cotunnite PbCl2: calculated and measured properties

Band gap: calculated: GW (G0W0 from r²SCAN) 4.50 eV; PBEsol 2.90 eV; LDA 2.91 eV; PBE 3.75 eV; HSE06 4.14 eV; TPSS 3.32 eV; r2SCAN 3.51 eV; evGW0@PBEsol 4.43 eV; TASK 4.77 eV | lab: 4.86 eV (probably a direct gap, at an unstated temperature, from optical spectra, on microcrystals embedded in NaCl); 4.86 eV (orthorhombic, 5 K, from n=1 and n=2 excitons, assumed hydrogenic, exciton series); 4.88 eV (orthorhombic, 298 K)
Formation energy: calculated: r2SCAN -1.372 eV/atom; PBEsol -1.183 eV/atom; PET-MAD-S 1.6 (machine-learned potential) -1.401 eV/atom; PET-OMAD-S (machine-learned potential) -1.174 eV/atom; HSE06 -1.199 eV/atom; PBE -1.197 eV/atom | lab: -359.4 kJ/mol, or -1.242 eV/atom (formation enthalpy, 298 K)
Volume: calculated: HSE06 28.34 Å³/atom; PET-MAD-S 1.6 (machine-learned potential) 27.41 Å³/atom; PET-OMAD-S (machine-learned potential) 26.06 Å³/atom; PBEsol 26.06 Å³/atom; r2SCAN 27.13 Å³/atom; PBE 28.22 Å³/atom | lab: 25.91 Å³/atom (diffraction)
Density: calculated: PBE 5.45 g/cm³; HSE06 5.431 g/cm³ | lab: 5.8 g/cm³ (cotunnite); 5.98 g/cm³ (cotunnite); 5.85 g/cm³ (specific gravity)
Cohesive energy: calculated: PBE 3.13 eV/atom | lab: 2.7 eV per atom; 191.2 kcal/mol, or 2.764 eV per atom (experimental atomization energy per formula unit); 191 kcal/mol, or 2.761 eV per atom (298 K); 797.8 kJ/mol, or 2.756 eV per atom (298 K)